When Mn7Co [Im-3m] is calculated with r2SCAN, the E_form is -0.02 eV per atom.
We ran r2SCAN with the coupling to phonons on Ti2Nb2In [P4/nmm] and found that its Sommerfeld constant γ from r2SCAN is 22.77 mJ/(mol K²).
When Sc4GeS3 [I4/mmm] is calculated with r2SCAN with the coupling to phonons, the r2SCAN electronic specific heat coefficient γ, including any spin-orbit correction is 9.08 mJ/(mol K²).
We ran r2SCAN on BaSr3Be4Si4 (0001) [P-3m1] and found that its WF is 1.69 eV.
We ran r2SCAN+rVV10 on SrAlGeN3 [Cc] and found that its calculated density is 4.85 g/cm3 and its cohesive energy is 5.12 eV per atom.
We ran r2SCAN on CaTiSiF2 [P3m1] and found that its atomic volume is 15.8 Å³ per atom.
When LiCa7Y2BiS4F16 [Cmmm] is calculated with r2SCAN+rVV10, the magnetic moment per atom is 0.00 μB/atom.
When Pb2TeSe [I41/amd] is calculated with r2SCAN+rVV10, the calculated electronic band gap is 0.62 eV. Experimentally, PbSe0.5Te0.5 (alloy, Fm-3m) has a band gap of 0.3 eV (300 K, optical gap).
When SrRh2O4 [P2/c] is calculated with harmonic phonons in HSE06 (as a correction to r2SCAN's), the ⟨ωph⟩ (HSE06) is 374 cm⁻¹, the HSE06 zero-point energy is 69.6 meV/atom, the lowest phonon frequency at cell-doubling wavevectors (HSE06, negative if imaginary) is 26 cm⁻¹, the highest phonon wavenumber from the HSE06 hybrid functional is 678 cm⁻¹, the average Sr force constant calculated with the HSE06 hybrid functional is 116 N/m and the average vibrational frequency of Sr (HSE06) is 136 cm⁻¹.
We ran r2SCAN, from the optical spectrum on Ca4GaSn3 [Pmm2] and found that its plasma frequency of the Drude term is 2.38 eV.
We ran derived from AMSET without the carriers' screening of phonons (r2SCAN's bands fitted to HSE06's, with spin-orbit coupling), and from the phonons' Boltzmann equation (r2SCAN+rVV10) on Bi2MgTe4 [R-3m] and found that its peak p-type ZT at 600 K with the lattice thermal conductivity scaled from 300 K is 0.4.
We ran r2SCAN on Li2Nb5Pd [P4/nmm] and found that its magnetic moment per atom is 0.00 μB/atom.
We ran r2SCAN+U with independent particles and HSE06's gap, at 589 nm on LaMoO3 [Pnma] (gap: HSE06, wavelength: 589, thickness: 500) and found that its real part of the refractive index at 589 nm (provided the direct gap exceeds the photon energy) is 2.44 and its birefringence at 589 nm (if below the direct band gap) is 0.049.
We ran r2SCAN+U on MgVO2 [P4/mmm] and found that its magnetic moment per atom is 0.00 μB/atom.
When InSb2O6 [P42/mnm] is calculated with PBEsol, the E_form is -1.45 eV per atom.
We ran r2SCAN on HfNiGe [F-43m] and found that its bulk modulus B is 157 GPa.
When Tb2Au2Sn [P4/mbm] is calculated with r2SCAN, the atomic volume is 23.5 Å³ per atom.
When ordered In0.8Ga0.2N [I-4] is calculated with r2SCAN+rVV10, the E_form is -0.24 eV per atom.
We ran Boltzmann transport at a constant relaxation time (r2SCAN's bands fitted to HSE06's, with spin-orbit coupling) on TlInSe2 [R3m] (temperature: 300, bands: hse06, doping: 19) and found that its Seebeck coefficient at 300 K and a hole concentration of 10¹⁹ cm⁻³ in the constant relaxation time approximation is 282 uV/K, its conductivity mass of holes (p = 10¹⁹ cm⁻³, T = 300 K) is 0.32 mₑ, its Fermi surface complexity factor at a hole concentration of 10¹⁹ cm⁻³ and 300 K is 4.6, its p-type PF_max (300 K, τ = 10 fs) is 9.6 μW/(cm K²), its doping-optimized p-type power factor along the most favorable axis at 300 K for a 10 fs scattering time is 22.1 μW/(cm K²) and its peak σS² along the most favourable axis relative to σS² along the least favourable axis at equal p-type doping (300 K) is 6.5.
When Li2H [Pbcn] is calculated with r2SCAN+rVV10, the shear modulus is 9 GPa and the elastic modulus is 22 GPa.
When Ba5O4 [Immm] is calculated with r2SCAN+rVV10, the E_form is -2.46 eV per atom.
We ran harmonic phonons (r2SCAN+U, with PBEsol+U's Born charges) on Mg3VO4 [Pm-3m] and found that its lowest q = 0 optical phonon wavenumber at the r2SCAN+U level (negative for an unstable mode) is 245 cm⁻¹, its highest zone-centre mode frequency from r²SCAN+U, neglecting LO–TO splitting is 535 cm⁻¹, its wavenumber of the softest cell-doubling mode from r²SCAN+U (negative when imaginary) is 181 cm⁻¹, its r2SCAN+U most negative phonon frequency (0 if no imaginary modes) is 0 cm⁻¹, its phonon ω_max (r2SCAN+U) is 685 cm⁻¹ and its centroid of the r2SCAN+U phonon DOS is 383 cm⁻¹.
We ran r2SCAN on La3Al2I4 [P-3m1] and found that its largest local moment is 0.08 μB, its saturation magnetisation μ_0M_s is 0.02 T, its unsigned degree of spin polarisation at EF is 14 % and its FM stabilisation energy against the most favourable competing order is 5 meV per magnetic atom.
We ran r2SCAN on Ni5ZnAl3Ge [R3m] and found that its magnetic moment per atom is 0.00 μB/atom.